According to DFT-LDA, orthorhombic chromium chloride CrCl$_2$ (Pnnm, No. 58) has an a-axis lattice constant of 5.677 angstrom, a cell parameter along the b axis of 6.069 angstrom and a lattice parameter c of 3.349 angstrom. Experimentally, CrCl2 (Pnnm) has a = 6.624, b = 5.974, c = 3.488 Å (X-ray powder diffraction, on the paper's own axes). At the revTPSS level, NaBH4 (P42/nmc) shows an a-axis lattice constant of 4.324 angstrom and a lattice parameter c of 5.815 angstrom. As measured, it has a = 4.332 Å (low-temperature tetragonal, below 190 K, X-ray diffraction). At the r²SCAN-L level, millerite (NiS) shows an a-axis lattice constant of 9.571 angstrom and a lattice parameter c of 3.147 angstrom. When it is measured, a = 9.607, c = 3.143 Å (millerite). According to GGA-PBEsol, smithsonite (ZnCO$_3$) (R$\bar{3}$c, No. 167) has an a-axis lattice constant of 4.656 angstrom and a lattice parameter c of 14.905 angstrom. Experiment gives it a = 4.653 Å (smithsonite). At the PBE+D3 level, orthorhombic Ba$_5$B$_3$O$_9$F (Pnma, No. 62) shows an a-axis lattice constant of 7.623 angstrom, a cell parameter along the b axis of 14.849 angstrom and a lattice parameter c of 10.303 angstrom. Experimentally, Ba5B3O9F (Pnma) has a = 7.608, b = 14.83, c = 10.287 Å (293 K, diffraction, on the paper's own axes). At the vdW-DF-cx level, zinc-blende BeSe (F-43m) shows an a-axis lattice constant of 5.165 angstrom. Experiment gives it a = 5.14 Å (cF8). At the r²SCAN level, PbCl2-type ThS$_2$ (Pnma, No. 62) shows an a-axis lattice constant of 7.287 angstrom, a cell parameter along the b axis of 4.310 angstrom and a lattice parameter c of 8.648 angstrom. Measurements on it find a = 7.267, b = 4.273, c = 8.615 Å (diffraction, on the paper's own axes). At the r²SCAN level, B33 NiZr shows an a-axis lattice constant of 3.266 angstrom, a cell parameter along the b axis of 10.022 angstrom and a lattice parameter c of 4.044 angstrom. In experiments on NiZr (Cmcm), a = 3.262, b = 9.972, c = 4.103 Å (orthorhombic Cmcm, 300 K, powder XRD, on the paper's own axes).